DFT results

WC gives a (111)-oriented fluorite CdF2 surface (film thickness 12.5 Å) an electron affinity of 5.13 eV. In experiments on CdF2 (fluorite, Fm-3m), the electron affinity is 4 eV (single crystal, photoemission yield).
PBEsol gives a sheet of MoW2SeS5 (remark: doubtful) an electron affinity of 3.80 eV.
LDA gives a (010)-oriented HfZrO4 surface [#11] (film thickness 5.4 Å) an electron affinity of 2.78 eV.
PBE predicts that a slab model of the (110) surface of Na2Se (approx. thickness 10 Å, Li instead of the outermost Na) has an electron affinity of 2.98 eV.
LDA predicts that a (0001)-oriented GaAlO3 surface [#148] (film thickness 17.9 Å) has an electron affinity of 3.45 eV.
r²SCAN+rVV10 predicts that a (010)-oriented Sc2GeHfO7 surface [#8] (film thickness 4.4 Å) has an electron affinity of 2.18 eV.
HSE06@PBE predicts that the (001) surface of GeSiO4 [C2] (19.0 Å film) has an electron affinity of 4.43 eV.
LDA gives a 2D sheet of BN [#187] (number of layers: 3) an electron affinity of 1.77 eV. Measurements on BN (cubic, F-43m) find an electron affinity of -0.3 eV.
vdW-DF-cx predicts that the (11-20) surface of HfSiC2 [R3m] (9.9 Å film) has an electron affinity of 3.14 eV.
optB86b-vdW predicts that a (10-10)-oriented GaN surface (film thickness 11.0 Å) has an electron affinity of 4.29 eV. Measurements on it find an electron affinity of 4.06 eV ((10-10) face, scanning tunnelling spectroscopy in vacuum).
HSE06 predicts that a 2D sheet of HfSnS4 [#10] (number of layers: 2) has an electron affinity of 6.11 eV.
HSE06@PBE predicts that a slab model of the (110) surface of LiI (approx. thickness 11 Å, Cl instead of the outermost I) has an electron affinity of 1.60 eV.
PBEsol predicts that a 2D sheet of HfS3 [#11] (number of layers: 2) has an electron affinity of 4.95 eV.
PBEsol gives a (100)-oriented In3P2Sb surface [#119] (film thickness 4.3 Å) an electron affinity of 3.73 eV.
WC predicts that a (110)-oriented PdAsSe surface [#198] (film thickness 4.3 Å) has an electron affinity of 4.85 eV.
LDA gives the (010) surface of TiSnO4 [Cmmm] (13.4 Å film) an electron affinity of 5.77 eV.